Computed values

| crystal | symmetry | system | method | result | experimental value |
|---|---|---|---|---|---|
| intermetallic Ti2Ag2Al | I4/mmm | - | r2SCAN, from the optical spectrum | plasma energy of the free electrons 4.16 eV | - |
| sodium platinum hydride (Na2PtH5) | P4/mmm | - | DFT-r2SCAN | density 4.35 g/cm³; energy above competing phases 40 meV/atom; cohesive energy 2.84 eV/atom; states at Fermi level 0.05 per eV per atom | - |
| AlHSiSr | P3m1 | - | perturbation theory for phonon-assisted absorption (PBEsol, moved to HSE06's band edges) | phonon-assisted absorption coefficient just above the gap 129.9 per cm; phonon-assisted absorption coefficient 0.2 eV above the gap at 10 K 57.5 per cm | - |
| CdO8P2Th | Pc | - | DFT-r2SCAN | energy of formation -2.77 eV per atom | - |
| sodium osmium oxide (NaOs3O9) | P-3m1 | - | DFT-PBEsol | volume 12.3 Å³ per atom | - |
| NaY3Bi2Te2 | R-3m | - | phonons alone in PBEsol, at 300 K | mean free path of electrons at 300 K 16.5 nm | - |
| ordered CuI0.5Br0.5 | Pnma | - | r2SCAN+D4 | mean electron mass 0.28 electron masses | - |
| H2PRb | P2_1/m | - | DFT-r2SCAN | electronic permittivity by r2SCAN 2.90 | - |
| lanthanum nickel carbide | Cc | - | DFT-PBEsol | phonon-limited resistivity at 300 K along the best direction 65.99 μΩ cm; ratio of the highest to the lowest resistivity by direction 2.37; phonon-limited resistivity at 77 K by Ziman's formula 9.24 μΩ cm; rise of the phonon-limited resistivity with temperature at 300 K 0.426 % per K; Drude lifetime of the electrons at 300 K 11.1 fs; plasma energy in PBEsol 2.08 eV | - |
| C4O5Ti | P4 | - | DFT-r2SCAN | electronic permittivity 4.37 | - |
| ThHfTe4I4 | C2 | - | r2SCAN+rVV10 | density-of-states mass of the electrons 1.25 mₑ; electron mass in the lightest direction 0.18 mₑ; electron mass in the heaviest direction 2.52 mₑ; electrons' distance to the next band at their edge 0.61 eV; density-of-states mass of the holes 4.13 mₑ; hole mass in the lightest direction 0.70 mₑ | - |
| LiCrSe2 | R-3m | - | DFT-r2SCAN | net moment 0.00 μB per atom | - |
| SrZnOS | P63mc | - | DFT-r2SCAN | electronic permittivity by r2SCAN 4.39 | - |
| cesium copper selenide (CsCu12Se12) | Fmmm | - | r2SCAN+rVV10 | width of the clear window above the lowest plasmon 0.16 eV; width of the hyperbolic range of photon energy 0.11 eV; chroma C* 50; lightness L* 44; redness a* 49; yellowness b* -11 | - |
| Cs2AgInCl6 double perovskite | Fm-3m | - | rev-vdW-DF2 | density 4.05 g/cm³ | - |
| LaTaO4 | Cmc21 | - | r2SCAN+rVV10 | lowest optical vibration 55 cm⁻¹; highest vibration at Γ, with the longitudinal shift 851 cm⁻¹; total width of the hyperbolic ranges 630 cm⁻¹; lowest polar vibration 79 cm⁻¹ | - |
| copper magnesium hafnium selenide (Cu2MgHfSe4) | Pm | temperature: 600 | scattering in proportion to the density of states in r2SCAN with spin-orbit coupling | Seebeck coefficient without doping at 600 K, with scattering in proportion to the density of states 98 μV/K | - |
| intermetallic Pr2MgAu4Hg2 | R-3m | - | PBEsol, quasi-harmonic to first order | mean linear thermal expansion at 300 K by PBEsol 15.4 10⁻⁶/K; mean linear thermal expansion from 300 to 1000 K by PBEsol 15.8 10⁻⁶/K; mean Grüneisen parameter at 300 K by PBEsol 2.24; thermal pressure coefficient at 300 K by PBEsol 4.14 MPa/K | - |
| Ti2PdSb3 | P-4m2 | - | DFT-r2SCAN | net moment 0.00 μB per atom | - |
| intermetallic ThRhAu | P4/nmm | - | DFT-r2SCAN | volume 21.0 Å³ per atom | - |
| zirconium telluride (Zr2Te5) | Pmm2 | - | r2SCAN+D4 | density 5.84 g/cm³; energy above competing phases 93 meV/atom; states at Fermi level 0.17 per eV per atom | - |
| CuGeS7Sm3 | P6_3 | - | DFT-r2SCAN | energy of formation -1.71 eV per atom | - |
| intermetallic Li2ZnIn2 | R-3m | - | DFT-r2SCAN | share of sunlight that a flat surface absorbs 27 %; plasmonic quality −ε1/ε2 at 250 nm 2.61; reflectance at 250 nm 78 %; transmittance of daylight through a film 10 nm thick 16 %; contrast of the reflectance between polarisations at 250 nm 0 points | - |
| Sb2O3 | Pccn | start: r²SCAN | GW (G₀W₀@r2SCAN) | theoretical band gap 3.50 eV | optical gap = 3.32 eV (taking the transition as direct, at an unstated temperature, by diffuse reflectance, on a powder) |